DFT results

Ca3Au2AgTl3 (P-62m), +3% biaxial strain in the (0001) plane | r²SCAN | lattice constant a 8.380 Å | lattice constant c 3.718 Å | density 9.069 g/cm³ | mean distance to the nearest neighbour 3.053 Å | shortest distance from Ca to its first shell of neighbours 3.169 Å | longest distance from Ca to its first shell of neighbours 3.718 Å
Mg3Pd4In2 (#164) | r²SCAN | lattice constant a 4.527 Å | lattice constant c 8.617 Å | density 7.908 g/cm³ | mean distance to the nearest neighbour 2.741 Å
Sn2GeSe3 (#12), Immm atomic arrangement | r²SCAN | lattice constant a 7.211 Å | lattice constant b 12.51 Å | lattice constant c 4.151 Å | density 5.932 g/cm³ | mean distance to the nearest neighbour 2.899 Å
Sn6GeSi5 (#156), (11-20)-plane biaxial strain: -1.5% | r²SCAN | lattice constant a 4.201 Å | lattice constant c 20.81 Å | density 4.772 g/cm³ | mean distance to the nearest neighbour 2.520 Å | shortest distance from Si to its first shell of neighbours 2.356 Å | longest distance from Si to its first shell of neighbours 2.591 Å
C13H12N2O2 (#2), 1 GPa | rVV10 | lattice constant a 6.262 Å | lattice constant b 8.486 Å | lattice constant c 10.62 Å | density 1.531 g/cm³ | mean distance to the nearest neighbour 1.158 Å | shortest distance from H to its first shell of neighbours 1.087 Å; vs observed: C13H12N2O2 (P-1): a = 6.737, b = 9.515, c = 10.495 Å (single crystal, 298 K, single-crystal X-ray diffraction, on the paper's own axes)
TiSiGe (#43), [100] axis strained uniaxially by +3% | r²SCAN | lattice constant a 5.058 Å | lattice constant b 8.575 Å | lattice constant c 8.427 Å | density 5.401 g/cm³ | mean distance to the nearest neighbour 2.582 Å | shortest distance from Si to its first shell of neighbours 2.580 Å
Sn3SeTe2 (#164), [0001] axis strained uniaxially by +0.5% | r²SCAN | lattice constant a 4.421 Å | lattice constant c 10.85 Å | density 6.242 g/cm³ | mean distance to the nearest neighbour 3.107 Å | shortest distance from Se to its first shell of neighbours 3.040 Å | longest distance from Se to its first shell of neighbours 3.040 Å
In5AsSb4 (#166) | r²SCAN | lattice constant a 4.222 Å | lattice constant c 52.79 Å | density 6.946 g/cm³ | mean distance to the nearest neighbour 2.977 Å | shortest distance from Sb to its first shell of neighbours 3.005 Å | longest distance from Sb to its first shell of neighbours 3.075 Å
Na3Cu3P2Se2S6 (P1) | PBEsol | lattice constant a 6.180 Å | lattice constant b 6.241 Å | lattice constant c 8.555 Å | density 3.386 g/cm³ | mean distance to the nearest neighbour 2.249 Å
ScMn2Ga5 (I4/mmm), spins ferromagnetic | PBEsol | lattice constant a 3.886 Å | lattice constant c 15.57 Å | density 7.111 g/cm³ | mean distance to the nearest neighbour 2.581 Å
C6H9BF3NO (P21/c) | r²SCAN+D3(BJ) | lattice constant a 7.507 Å | lattice constant c 13.35 Å | density 1.612 g/cm³ | mean distance to the nearest neighbour 1.154 Å | β of the conventional cell 91.89 °; vs observed: a = 7.575, b = 7.524, c = 13.589 Å (98 K, X-ray diffraction, on the paper's own axes)
PdAl2 (#225), 16 GPa | r²SCAN | lattice constant a 5.698 Å | density 5.758 g/cm³ | mean distance to the nearest neighbour 2.467 Å | shortest distance from Al to its first shell of neighbours 2.467 Å | longest distance from Al to its first shell of neighbours 2.467 Å | change in volume -10.02 %